compound  symmetry  case  theory  remark  result  expt.
Y3Pd3Ag2  P63/mcm  (10-11) surface, 8.8 Å film  GGA-PBEsol  -  calculated band gap 0.00 eV  -
AgY₅  P4/mmm  -  r2SCAN+SOC  -  density of electronic states g(E) within roughly 0.4 eV on either side of the Fermi level 1.445 states/eV per atom  -
Co₂ZrP₂  -  (100)-oriented film, ~7 Å thick, indexed on the ordered crystal's axes, outermost Co replaced by Mn  GGA-PBEsol  -  density of electronic states g(E) within roughly 0.2 eV on either side of the Fermi level 0.868 states/eV per atom; spin polarization around the Fermi energy 13.72 %; highest spin magnetic moment among all atomic sites 2.108 Bohr magnetons  -
rutile GeO₂  P4₂/mnm  substitutional Te on the Ge site (TeGe), 6.25% Te substitution  r2SCANh  -  calculated largest energy gap near the Fermi level 1.915 eV; calculated highest occupied to lowest unoccupied eigenvalue gap 1.915 eV  undoped GeO2 (rutile, P42/mnm): band gap 4.68 eV (10 K, optical absorption)
AlRu₂Ti  P4/mmm  neutral vacant Ru site (VRu), 32-atom simulation cell  r²SCAN  -  density of electronic states g(E) within roughly 0.4 eV on either side of the Fermi level 0.568 states/eV per atom  -
Cu₂NiCo₄  R3m  (112̄0) face, 6.1 Å thick film  WC  -  density of electronic states g(E) within roughly 0.2 eV on either side of the Fermi level 1.096 states/eV per atom; spin polarization around the Fermi energy -69.98 %; highest spin magnetic moment among all atomic sites 1.921 Bohr magnetons  -
Pd₅ZrSc₄  P4/mmm  -  r²SCAN  -  density of electronic states g(E) within roughly 0.4 eV on either side of the Fermi level 0.734 states/eV per atom  -
AuPtHf₂  P2₁/m  (001) face, 12.6 Å thick film  r²SCAN  -  vacuum work function 3.07 eV  -
W4PtCuAl10  I4/mmm  -  TPSS  -  density of electronic states g(E) within roughly 0.4 eV on either side of the Fermi level 0.352 states/eV per atom  -
Al₃Ag₅  P4̄m2  neutral vacant Ag site (VAg) (site 3 of 4), 32-atom simulation cell  r²SCAN  -  density of electronic states g(E) within roughly 0.4 eV on either side of the Fermi level 0.270 states/eV per atom  -
PdIrSi₂  Pmc2₁  (010) face, 12.1 Å thick film  HSEsol  -  density of electronic states g(E) within roughly 0.2 eV on either side of the Fermi level 0.149 states/eV per atom  -
YCaSeS  R3m  neutral Y self-interstitial (Yᵢ), 28-atom simulation cell  r²SCAN  -  density of electronic states g(E) within roughly 0.4 eV on either side of the Fermi level 0.328 states/eV per atom  -
Al₃Cu₄W  P4/mmm  (110) face, 5.8 Å thick film  r²SCAN  -  vacuum work function 4.51 eV  -
ordered Zr₀.₅Ti₀.₅Se₂  P2/m  substitutional Ta on the Zr site (TaZr), 1 of 4 replaced  vdW-DF-cx  -  density of electronic states g(E) within roughly 0.4 eV on either side of the Fermi level 0.396 states/eV per atom  -
Co3PtPd  R3m  neutral Co vacancy (next to 9 Co and 3 Pd), 35-atom cell  r2SCAN+rVV10  -  density of electronic states g(E) within roughly 0.4 eV on either side of the Fermi level 0.888 states/eV per atom; spin polarization around the Fermi energy -66.33 %; net spin magnetization integrated over the cell 43.12 Bohr magnetons; highest spin magnetic moment among all atomic sites 2.131 Bohr magnetons  -
Rh₆In₃B₂Sn₂  P6̄2m  neutral In-on-Rh antisite (InRh), 26-atom simulation cell  r²SCAN  -  greatest distance moved by any host atom 0.269 Å  -
Sn₂InPd₂RhY₃  Amm2  -  r²SCAN  -  lattice parameter a 3.738 Å; b-axis lattice constant 13.40 Å; unit-cell parameter c 7.700 Å; ρ 8.051 g/cc; average nearest-neighbour interatomic distance 2.861 Å; shortest interatomic distance 2.723 Å  -
ReW₂S₃Se₃  Cm  two-dimensional structure, 1-layer slab  HSE06+D3(BJ)  -  calculated band gap 0.00 eV  -
In₂KClBr₂  I4/mmm  (110) face, 12.9 Å thick film  HLE16  -  electron affinity 2.30 eV  -
Cd4ZnS5  R3m  (11-20) surface, 8.1 Å film  HISS  -  electron affinity 3.79 eV  -
GdLuO3  Pnma  (001) surface, 8.4 Å film  PBEsol+SOC  -  highest spin magnetic moment among all atomic sites 6.740 Bohr magnetons; max. abs. orbital moment on a single atom 0.020 Bohr magnetons  -
Ca4LaB3O10  Cm  Cl substituting for O (site 2 of 6), 1 in 20  SCAN+rVV10  doubtful: it includes the strain energy of another functional's geometry  substitution energy E_sub 5.09 eV  -
Al₆CoSi₂  P6̄2m  substitutional Ge on the Si site (GeSi), 25% Ge substitution  PBEsol+DMFT  -  largest screened d-shell local moment in the paramagnetic phase 0.043 Bohr magnetons; largest unscreened (instantaneous) d-shell local moment 1.294 Bohr magnetons  -
hexagonal HgO  -  -  r2SCAN+D3(BJ)  -  calculated largest energy gap near the Fermi level 1.642 eV; calculated highest occupied to lowest unoccupied eigenvalue gap 1.642 eV  HgO (Pnma): band gap 2.21 eV (300 K)